formula  symmetry  system  experiment  functional  remark  maximum local spin moment [Bohr magnetons]
stannite Cu2CdSnSe4  I-42m  neutral Sn vacancy, 32-atom cell  -  PBE  -  0.000
CoPt3O6  Cmmm  -  -  PBEsol  not the ground state  2.546
Mn2NiPtCl8  -  ultrathin sheet  -  r2SCAN  not the ground state  4.347
LuFeNiB2C  I-4m2  -  -  PBE  -  0.757
YNbO4  P2/c  Ti substituting for Y, on 1 of 4 sublattice sites  -  PBEsol  doubtful: differences from other cells or methods may come from unequal k-meshes, smearings or other settings  0.527
Li3Sb  P6_3/mmc  Mg substituting for Li (9-fold site), 1.85% Mg-doped  -  HSEsol  -  0.040
MgCoF4 (010)  Cmmm  thickness t = 6.6 Å  -  PBE  -  2.809
Nb3VO8  Immm  -  -  HSEsol  -  2.253
MnBi2Te4  R-3m  -  ordered moment 4.04 μB (for Mn, 10 K, neutron powder diffraction)  r2SCAN+rVV10  -  4.343
Heusler Ni2MnIn (110)  -  thickness t = 4.3 Å  -  PBE  doubtful: the result may have an error that comes from the set-up or the analysis  3.640
cubic RbCdF3  Pm-3m  neutral missing Cd atom, supercell size: 40 atoms  -  PBEsol  -  0.000
NaCrF4  P2/m  -  -  HSEsol  -  2.380
CaIrO3  Cmcm  -  -  PBEsol  doubtful  0.177
WTe2  -  Sc substituting for W in a sheet, 1 in 12  -  r2SCAN+rVV10  -  0.319
alpha-TiCl3  R-3  sheet, 2 layers  -  PBE  -  0.809
KCrP2S7  C2  -  -  rev-vdW-DF2+U  -  3.169